Computed values

| Crystal | Space group | Case | Method | Remark | Result | experiment |
|---|---|---|---|---|---|---|
| ZnTe | P6422 | at 8 GPa | TPSSh | - | calculated minimum vertical band gap 1.796 eV | ZnTe (F-43m) at ambient pressure: band gap = 2.39 eV (2 K) |
| CaSiOSe₂ | P2₁2₁2₁, orthorhombic | - | HSE | - | calculated minimum vertical band gap 4.448 eV; Voigt–Reuss–Hill shear modulus 23.15 GPa; E_VRH 54.46 GPa; VRH Poisson's ratio 0.176; longitudinal sound velocity vl (polycrystalline) 4.060 km s⁻¹; vt (polycrystal) 2.545 km s⁻¹ | - |
| BaCuBiS3 | P21/m | - | HSE | - | calculated minimum vertical band gap 1.914 eV | - |
| LaAgSbF | P4/nmm, tetragonal | ε_[001] = -2%, uniaxial | HSEsol | doubtful: the gap is so narrow that the bands may be crossed or inverted | calculated minimum vertical band gap 0.209 eV | - |